DFT results

Calculations on cubic Zn$_{2}$MnSi in Fm$\bar{3}$m, no. 225 (at p = 12 GPa) with LDA (remark: doubtful) yield an electronic density of states near the Fermi level (within about 0.2 eV) of 1.028 states/eV per atom and an average band velocity magnitude at E$_{F}$ of 2.613 10⁵ m/s.
With HSE, we obtain for a sheet of Sn2SSe an electron affinity χ of 3.12 eV.
With MACE-MPA-0 (machine-learned potential), we obtain for monoclinic Ni$_{3}$Zn$_{4}$ in C2/m, no. 12 a ΔH$_{f}$ of -0.02 eV/atom.
With GGA-PBEsol, we obtain for trigonal CsTlTiBr$_{6}$ in P3m1, no. 156 a theoretical density of 4.981 g/cm³, an average nearest-neighbor distance ⟨d$_{NN}$⟩ of 2.704 Å, an a of 7.309 Å, a unit-cell parameter c of 6.229 Å and a d$_{avg}$ (Br site to first-shell neighbours) of 2.501 Å.
With PET-OMat-S (machine-learned potential), we obtain for tetragonal Pb$_{2}$GeSiO$_{8}$ in P$\bar{4}$m2, no. 115 a volume of 26.2 Å^3/atom.
Calculations on HfZrGe2O8 in Pmmm with GGA-PBE yield a ΔH$_{f}$ of -2.44 eV/atom.
Calculations on trigonal In$_{3}$GaSe$_{3}$S in P3m1, no. 156 ((0001)-plane biaxial strain: +1.5%) with HSE06@PBE yield a theoretical E$_{g}$ of 0.80 eV.
Calculations on orthorhombic NiPt$_{3}$Pd$_{2}$Au$_{2}$ in Fmm2, no. 42 ((010)-plane biaxial strain: +0.75%) with GGA-PBE yield an electronic density of states near the Fermi level (within about 0.2 eV) of 1.361 states/eV per atom, a near-E$_{F}$ spin polarization of -43.32 %, a max. atomic spin moment m$_{s}$ of 0.846 μ_B, a strain-induced change in total energy of 1.861 meV atom⁻¹ and an average in-plane stress (σ$_{xx}$ + σ$_{yy}$)/2 (tensile > 0) of 2.291 GPa.
Calculations on MnNiZn2 in P4/mmm with GGA-PBEsol yield a net magnetization of 0.67 μB per atom.
With LDA, we obtain for orthorhombic silica in Pna2$_{1}$, no. 33 (uniaxial [001] strain of -2.25%, laterally clamped) a theoretical smallest valence-to-conduction band gap at the same k-point of 5.545 eV. Experiment gives unstrained SiO2 (P42/mnm) an optical gap of 8.75 eV (single crystal, 290 K, optical absorption threshold).
With revPBE, we obtain for NaCl-type cadmium telluride ((001)-plane biaxial strain: -1.5%) an electronic density of states near the Fermi level (within about 0.2 eV) of 0.410 states/eV per atom and an average band velocity magnitude at E$_{F}$ of 5.471 10⁵ m/s.
Calculations on orthorhombic GeSnO$_{3}$ in Amm2, no. 38 with RPBE yield a theoretical E$_{g}$ of 1.05 eV.